Simulation summary

Compound & Space group & System & lab value & Method & Average volume per atom [A^3/atom] \\
\hline
HfTi$_3$N$_4$ & Pm$\bar{3}$m & - & - & DFT (LDA) & 9.8 \\
EuB$_6$ (europium hexaboride) & Pm$\bar{3}$m & - & volume = 10.51 Å³/atom (diffraction) & DFT-PBEsol & 10.0 \\
Hf$_2$Zr$_5$N$_7$ & C2/m & - & - & DFT-PBE & 12.1 \\
Co$_2$Al$_5$ & C2/m & (100)-plane biaxial strain: +1.6% & unstrained Co2Al5 (P63/mmc): volume = 13.67 Å³/atom (diffraction) & PET-OMAD-S (machine-learned potential) & 13.6 \\